Calculated properties

compound & space group & system & functional & volume [Å³/atom] & measured \\
\hline
CrRuIrGa & R3m & +2% uniaxial strain along [1-100] & r2SCAN & 13.6 & - \\
WMoCo$_{3}$Al$_{3}$ & Pmm2 & - & r2SCAN & 13.3 & - \\
BaFeCoO$_{6}$ & P312 & at 1.5 gigapascals & r2SCAN & 13.1 & - \\
ScCoTiSi$_{2}$ & C2/m & - & PBEsol & 14.5 & - \\
C$_{4}$H$_{9}$As$_{7}$ & P2$_{1}$/m & - & rVV10 & 15.8 & - \\
RhLiZnGa & Pm & +1.5% [001] uniaxial strain & PBEsol & 13.7 & - \\
Sr$_{2}$SnO$_{4}$ & P4$_{2}$/ncm & -1% [001] uniaxial strain & r2SCAN & 14.9 & - \\
MgZn6Te7 & R3m & +1.5% biaxial strain in the (11-20) plane & PET-OMat-S (machine-learned potential) & 30.8 & - \\
ordered FrNa$_{0.5}$Li$_{0.5}$Se & P$\bar{4}$m2 & - & HSE06 & 32.9 & - \\
ordered CaMgSi$_{0.75}$Ge$_{0.25}$ & I4mm & +1% equibiaxial strain in (001) & PBEsol & 23.2 & - \\
LaTa$_{2}$Si$_{2}$C & P4/mmm & - & PBEsol & 17.2 & - \\
Ta$_{3}$Co$_{2}$Cu$_{3}$ & P$\bar{6}$2m & - & PBEsol & 13.9 & - \\
CuCNS & P6$_{3}$mc & - & SevenNet-0 (machine-learned potential) & 17.5 & CuCNS (Pbca): volume 16.53 Å³/atom (diffraction) \\
MgNbFe$_{2}$ & Fm$\bar{3}$m & - & PBEsol & 13.2 & - \\
Cs2YbBrCl3 & Cmmm & - & HSE06 & 36.8 & - \\
CrPd2O6 & C2/m & no spin & r2SCAN+rVV10 & 11.1 & - \\
In$_{3}$Al$_{3}$P$_{5}$Sb & P3m1 & -1.5% equibiaxial strain in (10$\bar{1}$0) & MACE-MPA-0 (machine-learned potential) & 24.3 & - \\
LaPd$_{2}$Al$_{2}$ & P4/nmm & - & SevenNet-0 (machine-learned potential) & 20.0 & - \\
ordered GaP$_{0.5}$As$_{0.5}$ & P$\bar{4}$m2 & - & CHGNet 0.3.0 (machine-learned potential) & 22.1 & - \\
chalcopyrite ZnSnSb$_{2}$ & - & +3% [100] uniaxial strain & HISS & 31.5 & - \\
NbPt$_{3}$ & Pm$\bar{3}$m & +0.75% [001] uniaxial strain & SOGGA & 15.3 & unstrained NbPt3 (P21/m): volume 15.35 Å³/atom (diffraction) \\
ZnIn$_{3}$AsSe$_{4}$ & P1 & - & PET-MAD-S 1.6+D3(BJ) (machine-learned potential) & 27.1 & - \\
KCuZnO2 & C2/m & - & r2SCAN & 15.3 & - \\
GaS & R$\bar{3}$m & at 1 gigapascals & r2SCAN+D3(BJ) & 20.9 & GaS (P63/mmc) at ambient pressure: volume 21.57 Å³/atom (diffraction) \\
BiInCl6 & R-3 & - & PBEsol & 26.3 & - \\
EuSe$_{2}$ & P4/nmm & - & PET-OMat-S (machine-learned potential) & 25.0 & - \\
HgZn3SSe3 & Cm & +1.2% biaxial strain in the (001) plane & PET-OMat-S (machine-learned potential) & 24.6 & - \\
HfCuSn & P6$_{3}$mc & - & PET-OMat-S (machine-learned potential) & 18.7 & - \\
SrMnIn$_{3}$ & Pm$\bar{3}$m & -1% [001] uniaxial strain & MACE-MPA-0+D3(BJ) (machine-learned potential) & 25.9 & - \\
ordered inverse spinel Zn$_{2}$TiO$_{4}$ & - & - & rigid-ion Morse (force field) & 10.7 & volume 10.81 Å³/atom (diffraction) \\
LaAlSiO & P63mc & - & r2SCAN & 19.8 & - \\
Sn3Sc6Te11Se & Cm & - & rev-vdW-DF2 & 30.3 & - \\